We ran rMS-RPBEl on Ir5CuAl4 in P4/mmm and found that its density of states within about 0.2 eV of the Fermi level is 0.284 states/eV per atom.

We ran r²SCAN on Ag₃Pd₅ in C2/m (C2/m-type order, 54% pairs of dissimilar atoms) (remark: doubtful: the average over energy may be far from the value at the Fermi level itself, and can even change the other way) and found that its density of states within about 0.2 eV of the Fermi level is 0.780 states/eV per atom.

When Ga₃AlNSb₃ in R3m is calculated with vdW-DF-cx, the density of states within about 0.2 eV of the Fermi level is 0.157 states/eV per atom.

We ran r²SCAN on Mg₂RhCuO₆ in R3 (under uniaxial strain of +3% in the [11-20] direction) (remark: doubtful: the average over energy may be far from the value at the Fermi level itself, and can even change the other way) and found that its density of states within about 0.2 eV of the Fermi level is 0.568 states/eV per atom.

We ran HSE06 on LuAuPd₄ in F-43m and found that its density of states within about 0.2 eV of the Fermi level is 0.442 states/eV per atom.

We ran PBEsol on SrPd₅Ge₂ in Immm and found that its density of states within about 0.2 eV of the Fermi level is 0.412 states/eV per atom.

When VTi2S2Se4 in P3m1 (on the lattice of TaTi2S2Se4) is calculated with r²SCAN+D3(BJ), the density of states within about 0.2 eV of the Fermi level is 0.128 states/eV per atom, the spin polarisation near the Fermi level is 55.20 % and the largest spin moment on one atom is 1.218 μB.

When MgPtNiIn in F-43m is calculated with TM, the density of states within about 0.2 eV of the Fermi level is 0.518 states/eV per atom and the mean Fermi velocity is 6.596 10⁵ m/s.

When Ti7Ni in I4/mmm is calculated with r²SCAN, the density of states within about 0.2 eV of the Fermi level is 1.411 states/eV per atom.

We ran r²SCAN-L on A15 Ti3Ir in Pm-3n (+2.25% uniaxial strain along [110], other dimensions held) (remark: doubtful: the cells may differ in a second way, such as a distortion that only some of them made, so their differences needn't come from the stated change) and found that its density of states within about 0.2 eV of the Fermi level is 1.355 states/eV per atom.

We ran r²SCAN on TiNbWRu₃ in P4mm and found that its density of states within about 0.2 eV of the Fermi level is 0.861 states/eV per atom.

We ran PBEsol+SOC on Ni₂MnGa in I4/mmm (remark: doubtful: the average over energy may be far from the value at the Fermi level itself, and can even change the other way) and found that its density of states within about 0.2 eV of the Fermi level is 0.475 states/eV per atom.

We ran MS1 on NiZnAs in F-43m and found that its density of states within about 0.2 eV of the Fermi level is 0.384 states/eV per atom and its mean Fermi velocity is 7.473 10⁵ m/s.

We ran LDA on HfCuPb in P63/mmc (remark: doubtful) and found that its density of states within about 0.2 eV of the Fermi level is 0.352 states/eV per atom.

We ran PBEsol on Au₆InSb in Pmm2 (under uniaxial strain of +3% in the [100] direction) (remark: doubtful: the k-mesh, or the interpolation on it, may be too coarse) and found that its density of states within about 0.2 eV of the Fermi level is 0.298 states/eV per atom.

When 1T-tantalum(IV) telluride in P-3m1 is calculated with BEEF-vdW, the density of states within about 0.2 eV of the Fermi level is 0.647 states/eV per atom, the mean Fermi velocity is 4.669 10⁵ m/s, the shear modulus (Hill average) is 17.33 GPa, the Young's modulus (Hill average) is 42.46 GPa, the elastic constant C11 is 88.82 GPa and the elastic constant C12 is 16.00 GPa.

We ran optB86b-vdW on CrFe2Ni5 in I4/mmm (-1% biaxial strain in the (001) plane) (remark: doubtful) and found that its density of states within about 0.2 eV of the Fermi level is 0.946 states/eV per atom, its spin polarisation near the Fermi level is -60.41 % and its largest spin moment on one atom is 2.459 μB.

We ran PBEsol on GaBi in I4/m (at 2 GPa) (remark: doubtful) and found that its density of states within about 0.2 eV of the Fermi level is 0.463 states/eV per atom.

We ran PBEsol on Mo3Pt2Cu3 in R32 and found that its density of states within about 0.2 eV of the Fermi level is 0.533 states/eV per atom.

When Pd₃ZrSSe₄ in P3m1 is calculated with HSE06, the density of states within about 0.2 eV of the Fermi level is 0.361 states/eV per atom.

We ran PBEsol on ScPt6Zn in P4/mmm and found that its density of states within about 0.2 eV of the Fermi level is 0.729 states/eV per atom, its shear modulus (Hill average) is 100.3 GPa, its Young's modulus (Hill average) is 263.6 GPa, its elastic constant C11 is 332.6 GPa, its elastic constant C12 is 185.0 GPa and its elastic constant C13 is 190.3 GPa.

When Ti₂PdSb₃ in P-4m2 is calculated with PBEsol, the density of states within about 0.2 eV of the Fermi level is 0.753 states/eV per atom, the shear modulus (Hill average) is 36.37 GPa, the Young's modulus (Hill average) is 98.58 GPa, the elastic constant C11 is 149.6 GPa, the elastic constant C12 is 121.7 GPa and the elastic constant C13 is 77.91 GPa.

When CaLaPd₂As₂ in P-3m1 (under biaxial strain of -0.75% in the (0001) plane) is calculated with WC, the density of states within about 0.2 eV of the Fermi level is 0.276 states/eV per atom.

When PdNiSi in P4/nmm (in the unit cell of PdNiGe) is calculated with r²SCAN+rVV10, the density of states within about 0.2 eV of the Fermi level is 0.149 states/eV per atom.

We ran BLYP on WCo₂Ni in P4/mmm (under uniaxial strain of -1.2% in the [001] direction) (remark: doubtful: the average over energy may be far from the value at the Fermi level itself, and can even change the other way) and found that its density of states within about 0.2 eV of the Fermi level is 0.520 states/eV per atom.

When TiPdNiAl in P-6m2 is calculated with r²SCAN, the density of states within about 0.2 eV of the Fermi level is 0.681 states/eV per atom.

When WAs in Pnma is calculated with rev-vdW-DF2, the density of states within about 0.2 eV of the Fermi level is 0.460 states/eV per atom.

When unstrained DyCu2Si2 (I4/mmm) is measured, the ordered moment is 8.3 μB (for Dy). We ran MS-B86bl on DyCu₂Si₂ in I4/mmm (under uniaxial strain of +2% in the [001] direction, other dimensions fixed) (remark: doubtful: the cells may be in different spin or electronic states, so their differences needn't come from the stated change) and found that its density of states within about 0.2 eV of the Fermi level is 1.003 states/eV per atom, its spin polarisation near the Fermi level is -75.36 % and its largest spin moment on one atom is 4.646 μB.

We ran MS0 on ScNi₂Zn in P4/mmm (in the unit cell of TiNi₂Zn) and found that its density of states within about 0.2 eV of the Fermi level is 0.400 states/eV per atom and its mean Fermi velocity is 4.737 10⁵ m/s.

When FeB (Pnma) is measured, the ordered moment is 1.1 μB (for Fe, 4 K, magnetisation). We ran TM on iron monoboride in Pnma and found that its density of states within about 0.2 eV of the Fermi level is 0.717 states/eV per atom, its spin polarisation near the Fermi level is -65.13 % and its largest spin moment on one atom is 1.247 μB.

When ScRhAuSn in I-4m2 is calculated with WC, the density of states within about 0.2 eV of the Fermi level is 0.601 states/eV per atom and the mean Fermi velocity is 3.671 10⁵ m/s.

When YSn₃ in Cmcm (P = 2 GPa) is calculated with r²SCAN+SOC, the density of states within about 0.2 eV of the Fermi level is 0.357 states/eV per atom.